Computed values

r2SCAN predicts that a Co-for-Ni substitution in PdNi₂S₄ (I4₁/amd, no. 141) (on 1 of 8 sublattice sites) has a ΔE_sub of -0.44 eV.
LDA gives Bi₂Sb₂SeTe₅ (P2/m, no. 10) an absorption edge at α = 10 μm⁻¹ of 0.959 eV, a R at 589 nm of 70.22 %, an optical constant n at 589 nm of 5.034, an optical constant n at 193 nm of 1.529 and an extinction coefficient at 193 nm of 1.236.
PET-OMAD-S+D3(BJ) (machine-learned potential) predicts that SiSTe (P2₁/c, no. 14) has a lowest zone-centre optic mode frequency (negative when imaginary) of 46.41 cm⁻¹.
PET-OMAD-S (machine-learned potential) gives BaSiGe (P213) a formation energy from the elements of -0.46 eV atom⁻¹.
HSE06 predicts that KTaO3 (Pm-3m) has a calculated largest energy gap near the Fermi level of 3.513 eV and a calculated ε(lowest unoccupied) − ε(highest occupied) of 3.513 eV. Measurements on it find a band gap of 3.6 eV (n-type).
PET-OMat-S (machine-learned potential) predicts that a Zr-for-Hf substitution (site 2 of 2) in Hf₃Ta₄C₇ (P-1, no. 2) (on 1 of 6 sublattice sites) has a ΔE_sub of 0.15 eV.
PBEsol predicts that a (100)-oriented surface of U₂Ni₂Sn (P4/mbm, no. 127) (13.3 Å thick) has a surface energy γ of 1.84 J m⁻².
PBEsol predicts that a Co-for-Pt substitution (12-fold site) in Ti₅Pt₃ (P-4m2, no. 115) (on 1 of 12 sublattice sites) has a ΔE_sub of 1.53 eV.
HSE06 predicts that a (100)-oriented surface of CsCuF₃ (P4/mbm, no. 127) (6.4 Å thick) has a maximum local spin moment of 0.819 μB.
PBEsol predicts that ScNi₂Sb (Fm-3m, no. 225) has a density of electronic states g(E) within roughly 0.2 eV on either side of the Fermi level of 0.478 states/eV per atom and a mean carrier speed at the Fermi energy of 3.722 10⁵ m/s.
r²SCAN+D3(BJ) predicts that Cs₂PtCl₂Br₂ (Pmm2, no. 25) has a formation energy from the elements of -1.56 eV atom⁻¹.
HSE06 gives a Ta-for-Ti substitution in TiMoSTe₃ (P3m1, no. 156) (on 1 of 4 sublattice sites) (remark: doubtful: it includes the strain energy of another functional's geometry) a ΔE_sub of 1.07 eV.
r2SCAN predicts that a Lu-for-La substitution in La₂Zn₃Ga₄Sn (C222, no. 21) (on 1 of 6 sublattice sites) has a ΔE_sub of 1.37 eV.
r2SCAN predicts that a Co-for-Rh substitution in SrRhAuGa₂ (Cmme, no. 67) (on 1 of 6 sublattice sites) has a ΔE_sub of 1.73 eV.
r2SCAN predicts that a neutral Mo interstitial in Hf5MoSi4 (P4/m) (30-atom cell) has a greatest distance moved by any host atom of 0.474 Å.
PBEsol predicts that Ba₂CaFeO₆ (Fm-3m, no. 225) has a lattice parameter a of 8.163 Å, a density of 5.698 g/cm^3, an average distance from each atom to its closest neighbor of 2.089 Å and a smallest interatomic separation of 1.837 Å.
PET-MAD-S 1.6 (machine-learned potential) gives GaAlAsSb (R3m, no. 160) (remark: without LO-TO splitting) a highest optical phonon frequency at Γ of 366 cm⁻¹.
HISS predicts that a (10-10)-oriented surface of Ag₅Se (P-62m, no. 189) (13.1 Å thick) has a calculated electronic band gap of 0.00 eV.
MACE-MPA-0 (machine-learned potential) predicts that a S-for-O substitution (site 2 of 3) in Sr₂Cu₃O₅ (Cmmm, no. 65) (on 1 of 20 sublattice sites) has a ΔE_sub of 2.44 eV.
r2SCAN predicts that a (100)-oriented surface of CaNiGe (P4/nmm, no. 129) (8.3 Å thick) has a density of electronic states g(E) within roughly 0.2 eV on either side of the Fermi level of 0.668 states/eV per atom.
DD-r²SCANH predicts that HfS₃ (P2₁/m, no. 11) has a calculated largest energy gap near the Fermi level of 2.236 eV and a calculated ε(lowest unoccupied) − ε(highest occupied) of 2.236 eV. Experiment gives it an optical gap of 2.8 eV (ZrSe3 type, optical absorption).
PET-OMat-S (machine-learned potential) predicts that FeCo₆Ni₅ (Immm, no. 71) has a V/N of 10.9 Å^3/atom.
PET-OMAD-S (machine-learned potential) gives a (001)-oriented surface of Zn₂ZrGe₂ (Cmcm, no. 63) (7.6 Å thick) a surface energy γ of 1.37 J m⁻².
r²SCAN+rVV10 gives a Ga-for-Si substitution (next to 6 Cr and 4 Si) in Cr₃Si₄ (I4/mmm, no. 139) (on 1 of 20 sublattice sites) a density of electronic states g(E) within roughly 0.4 eV on either side of the Fermi level of 0.344 states/eV per atom.
PBEsol predicts that a (100)-oriented surface of RaMnSbF (P4/nmm, no. 129) (9.0 Å thick) (remark: not the ground state) has a net spin moment of 0.77 Bohr magnetons per atom.
HISS predicts that the (11-20) surface of Cd4ZnO5 (R3m) (5.2 Å film) has a calculated electronic band gap of 2.76 eV. When Cd0.8Zn0.2O (alloy, Fm-3m) is measured, the optical gap is 2.52 eV (film, Optical gap).
PBEsol predicts that a S-for-Br substitution in BeCu₂Br₄ (I-42m, no. 121) (on 1 of 20 sublattice sites) (remark: doubtful: the moment doesn't fit the electron count, so bands are partly filled on this k-mesh) has a net μ_spin per cell of 0.871 μB and a maximum local spin moment of 0.162 μB.
r2SCAN predicts that PtCu₄Ag (C2/m, no. 12) has a density of electronic states g(E) within roughly 0.4 eV on either side of the Fermi level of 0.317 states/eV per atom and an energy of mixing ΔE_mix (reference states: PtCu₅ and PtAg₅, both in space group C2/m) of 25.80 meV atom⁻¹.
optPBE-vdW gives TaW₂ (C2/m, no. 12) a density of electronic states g(E) within roughly 0.2 eV on either side of the Fermi level of 0.412 states/eV per atom.
r2SCAN predicts that a (10-11)-oriented surface of CsSrBr₃ (R-3, no. 148) (13.4 Å thick) has a conduction band minimum below the vacuum level of 1.48 eV.
HISS gives double perovskite Sr₂CoWO₆ (I4/m, no. 87) (remark: not the ground state) a maximum local spin moment of 2.702 μB. Experiment gives Sr2CoWO6 (P21/c) an ordered moment of 2.35 μB (powder, for Co, 4 K, neutron diffraction).
HSE06 gives a neutral vacancy on the Si sublattice in Na₂MnSiSe₄ (P-4, no. 81) (periodic cell with 32 atoms) a calculated largest energy gap near the Fermi level of 1.829 eV, a calculated ε(lowest unoccupied) − ε(highest occupied) of 0.721 eV, a net μ_spin per cell of 0.000 μB and a maximum local spin moment of 4.106 μB.